Simulation summary

Crystal; Space group; System; Functional; Remark; Result; experimental value
ordered In0.5Al0.5N; R-3m; (11-20) plane strained biaxially by +1.6%; PBEsol; -; mean atomic volume 11 Å3/atom; -
ZrPt4Sn; F-43m; on the lattice of ZrNi4Sn; r²SCAN; -; electronic density of states near the Fermi level (within about 0.2 eV) 0.278 states/eV per atom; -
Ge1 N1; Pnnm; -; r²SCAN+D3(BJ); -; mean atomic volume 14 Å3/atom; -
ordered In0.4Al0.6N; R3m; (0001) plane strained biaxially by +2%; PBEsol; -; minimum optical phonon frequency ω_min at the Γ point (imaginary modes negative) 62.80 cm⁻¹; -
ordered Sn0.5Ge0.5S2; I-4; -; mBJ; doubtful; hole effective mass mh* harmonically averaged over directions 2.005 m_0; -
Al5 Ti1; C2/m; -; r²SCAN; -; "ρ 3.165 g/cc; average nearest-neighbour interatomic distance 2.784 angstrom; lattice parameter a 5.011 angstrom; unit cell dimension b 8.478 angstrom; cell parameter along the c axis 4.843 angstrom; angle between the a and c axes of the conventional cell 111.2 deg"; -
ordered PbGe0.2Sn0.8; I-4m2; under 4 GPa pressure; HSE06; -; electronic density of states near the Fermi level (within about 0.2 eV) 0.107 states/eV per atom; -
Ag1 Cu1 In2 S4; I-4; -; PBEsol; -; ΔHf -0.5 eV per atom; -
A15 Mo3Sn; Pm-3n; -; PET-OMat-S (machine-learned potential); -; mean atomic volume 17 Å3/atom; -
Mg1 N1 Zr3; Pmmm; (100) plane strained biaxially by -1.2%; HSE06; -; calculated energy band gap 0.0 eV; -
chalcopyrite CuAlS2; -; -; GLLB-SC; -; calculated energy band gap 3.8 eV; band gap = 3.5 eV (optical absorption and thermoreflectance)
Ca4 Ge1 Se5; I4; -; PET-OMAD-S (machine-learned potential); -; "second-order elastic constant C44 21.40 GPa; Poisson's ratio (Voigt–Reuss–Hill average) 0.233; speed of sound (longitudinal, polycrystalline) 4.594 km s⁻¹; shear sound speed (polycrystalline) 2.710 km s⁻¹; Debye temperature (elastic) 306.5 K"; -
Al1 Au2 Ga1 O4; P-6m2; -; PBEsol; without LO-TO splitting; highest phonon wavenumber at q = 0 (without LO–TO splitting) 763 cm⁻¹; -
Ir1 La1 Pd1 Y1; F-43m; -; OFR2; -; ΔHf -0.8 eV per atom; -
Ga2 In1 P3; I-4m2; (001) plane strained biaxially by -1.5%; PET-OMat-S (machine-learned potential); -; mean atomic volume 22 Å3/atom; -
Cu2 Ge1 S2 Se1 Te1 Zn1; Cm; -; PBEsol; -; "maximum phonon frequency at Γ (simulation cell) 314.1 cm⁻¹; excess enthalpy over a mechanical mixture of Cm Cu2ZnGeS3Te and Cm Cu2ZnGeSe3Te 9.001 meV/atom"; -
Ag1 Te2 Y1; R3m; -; vdW-DF2; -; minimum optical phonon frequency ω_min at the Γ point (imaginary modes negative) 21.22 cm⁻¹; -
ZnGeN2; P63/mmc; -; N12; doubtful: the cell isn't fully relaxed; minimum optical phonon frequency ω_min at the Γ point (imaginary modes negative) -68.15 cm⁻¹; -
Bi1 Ca4 N1 Te1; Cmcm; -; HSE06; -; calculated smallest direct gap 1.725 eV; -
Cl6 In1 Se1 Tl1; I-4; -2.4% strain along [001], no Poisson relaxation; evGW@r²SCAN; -; calculated smallest direct gap 4.517 eV; -
Ag3 Cu1 Nb6; Amm2; -; r²SCAN+D3(BJ)-ATM; -; "electronic density of states near the Fermi level (within about 0.4 eV) 0.592 states/eV per atom; excess enthalpy over a mechanical mixture of I4/mmm Nb3Cu2 and I4/mmm Nb3Ag2 17.52 meV/atom"; -
C40 CrSi2; -; -; revM11; -; calculated energy band gap 6.1 eV; band gap = 0.35 eV (C40 hexagonal, indirect)
Ag4 Sb2 Sr1; R-3m; -; r²SCAN; -; calculated energy band gap 0.0 eV; -
geikielite (MgTiO3); -; (11-20)-plane biaxial strain: +3%, cell clamped out of plane; PBEsol; -; static dielectric constant κ 22; unstrained MgTiO3 (R-3): static permittivity = 16 (ceramic, at 1 MHz)